Computed values

Calculations on YCuAg3Zn2 [Fmm2] with r2SCAN meta-GGA yield a calculated band gap of 0.00 eV. With r2SCAN meta-GGA, we obtain for Ca3PI3 [Pm] (on the lattice of Cd3PI3) a lowest optical-branch frequency at the BZ center (negative for an imaginary mode) of 29.03 cm-1, a mean electronic dielectric constant ε∞ of 4.335 and a direction-averaged n(0) of 2.082. Calculations on Hf2PtSi2 [Immm] with DFT-LDA yield a DOS within ~0.2 eV of EF of 0.491 states/eV per atom. With r2SCAN meta-GGA, we obtain for Sc2MoAlGa2 [C2/m] a ΔHf of -0.51 eV/atom. With PET-MAD-S 1.6 (machine-learned potential), we obtain for InScAl6N8 [P3m1] a C44 of 59.25 GPa, a Poisson's ratio (Hill) of 0.294, a polycrystalline longitudinal sound velocity of 8.585 km s⁻¹, a polycrystalline shear wave velocity of 4.635 km s⁻¹ and a Debye temperature from elastic constants of 682.2 K. With MACE-MPA-0 (machine-learned potential), we obtain for Pb4CdS3Se2 [R3m] a ΔHf of -0.54 eV/atom. With HSE06+BSE, we obtain for Cs3SO4H [P-43m] (on the lattice of Cs3SO4F) a n at 589 nm including e–h interaction of 1.823. Calculations on Al5N2As3 [Imm2] with DFT (PBEsol) (remark: without LO-TO splitting) yield an ω_max(Γ) of 682 cm-1. Calculations on HgMgSe2 [Pmc21] (+1.2% biaxial strain in the (001) plane) with HSE06 hybrid DFT yield a unit-cell parameter a of 4.360 Å, a b of 7.478 Å, a length of lattice vector c of 6.935 Å, a mass per unit volume of 5.622 g/cc, an average nearest-neighbor distance of 2.613 Å and a distance from mercury to the closest atom in its first coordination shell of 2.682 Å. Calculations on Nb6Pt3CuNi2 [C2/m] with r²SCAN-L yield a DOS within ~0.4 eV of EF of 0.711 states/eV per atom. With PET-OMAD-S+D3(BJ) (machine-learned potential), we obtain for orthorhombic SiS2 [Ibam] a volume per atom of 22.2 Å³/atom. Experiment gives it a volume of 24.96 Å³/atom (diffraction). With PET-OMat-S (machine-learned potential), we obtain for wurtzite indium monoantimonide [P63mc] (+5.4% shear strain between [1-100] and [0001]) (remark: without LO-TO splitting) an ω_max(Γ) of 164 cm-1. In the lab, unstrained InSb (zincblende, F-43m) shows a highest zone-centre phonon of 179.6 cm⁻¹ (300 K, polarized micro-Raman). Calculations on IrPd7 [Fm-3m] with r2SCAN meta-GGA yield a mass per unit volume of 13.18 g/cc, an average nearest-neighbor distance of 2.753 Å, a unit-cell parameter a of 7.787 Å and an average distance from the Pd site to its 12 nearest neighbors of 2.753 Å. Calculations on Ga3Al4As7 [I-4m2] with PET-MAD-S 1.6+D3(BJ) (machine-learned potential) yield a volume per atom of 22.5 Å³/atom. With optB86b-vdW, we obtain for Pd2Si (dipalladium silicide) [Fm-3m] a calculated band gap of 0.00 eV. When Pd2Si (P-62m) is measured, the band gap is 0 eV (a metal, no gap). With r²SCAN+D3(BJ), we obtain for CrIrTe [Cmcm] (+3.6% shear strain between [010] and [001]) (remark: without LO-TO splitting) an ω_max(Γ) of 350 cm-1. Calculations on Mg2CdHgSe4 [Pm] (+1.5% biaxial strain in the (100) plane, other dimensions held) with DFT-LDA yield a calculated band gap of 0.68 eV. Calculations on BaZnGa [P4/nmm] with r2SCAN meta-GGA (remark: doubtful: the average over energy may be far from the value at the Fermi level itself, and can even change the other way) yield a DOS within ~0.2 eV of EF of 0.567 states/eV per atom. With PET-OMat-S (machine-learned potential), we obtain for Co4Ni3Pt3Cu2 [I4/mmm] a bulk modulus of 185 GPa. With optPBE-vdW, we obtain for TiSn3S3Se5 [P3m1] (+1.6% uniaxial strain along [1-100], other dimensions held) a strain energy of 1.667 meV atom⁻¹ and a stress along the uniaxial loading direction (positive for tension) of 1.475 GPa. With DFT (PBEsol), we obtain for In3AlN3As [Pmm2] a volume per atom of 16.8 Å³/atom. With r2SCAN meta-GGA, we obtain for Au3Cu2In [P-6m2] (on the lattice of Au3Ag2In) (remark: doubtful) a DOS within ~0.2 eV of EF of 0.272 states/eV per atom. With HSE06 hybrid DFT, we obtain for Ta2Ti5 [I4/mmm] a DOS within ~0.2 eV of EF of 1.447 states/eV per atom. With TM, we obtain for Cs2Al2As2S [C2/m] a hole eff. mass (directional harmonic avg.) of 0.514 m₀.